Computed values

* Y5Ge2O12 in C2/m, #12, -1.2% [100] uniaxial strain: PBEsol density of states within about 0.4 eV of the Fermi level 0.658 states/eV per atom, energy relative to the unstrained cell 1.284 meV/atom, uniaxial stress, positive in tension -2.535 GPa
* SbCl3 in P-31m, #162: LDA shear modulus (Hill average) 5.77 GPa, Young's modulus (Hill average) 15.15 GPa, elastic constant C11 27.85 GPa, elastic constant C12 15.62 GPa, elastic constant C13 4.92 GPa
* NbZnI4 in C2/m, #12: vdW-DF-cx volume 31.0 Å³/atom
* Zr3GeP in Cmcm: SOGGA11 density of states within about 0.2 eV of the Fermi level 0.670 states/eV per atom
* Ba2ZnAl in Imm2, #44, (100) biaxial strain, ε = -0.75%: PBEsol (remark: doubtful: the k-mesh, or the interpolation on it, may be too coarse) density of states within about 0.2 eV of the Fermi level 0.758 states/eV per atom, mean Fermi velocity 3.642 10⁵ m/s, energy relative to the unstrained cell 0.704 meV/atom
* hexagonal CdS, (10-10) biaxial strain, ε = -2%: PBEsol (remark: without LO-TO splitting) top optical phonon 303 cm-1; vs experiment: CdS (F-43m): highest zone-centre phonon 246 cm⁻¹ (film, 4.1 nm, 100 K, in situ resonant Raman)
* ordered Sr0.25Ca0.75O in Pm-3m, #221: PBEsol+D3 energy of formation -3.17 eV/atom
* UCuAs2 in P4/nmm, #129: SevenNet-0 (machine-learned potential) volume 18.5 Å³/atom
* C2H10N2O5 in P21212: rVV10 calculated smallest direct gap 3.315 eV
* HfAuSi2 in P4/nmm: HSE06 (remark: without LO-TO splitting) top optical phonon 302 cm-1
* Ga5P2AsSb2 in I-4m2, -3% biaxial strain in the (001) plane, other dimensions held: r2SCAN mean electron mass 0.15 m_e
* cubic K2TeBr6, -3% [001] uniaxial strain: HSE06 volume 35.5 Å³/atom; vs experiment: unstrained K2TeBr6 (Fm-3m): volume 34.47 Å³/atom (diffraction)